First-principles data

rosiaite (lead metaantimonate) / PBE0@PBE / computed band gap: 4.0 eV [experimental value: band gap 3.54 eV (powder, UV-vis diffuse reflectance)]
ZrHf2SiC4 [P3m1], P3m1 order with 20% unlike pairs / evGW0@r²SCAN / computed band gap: 1.6 eV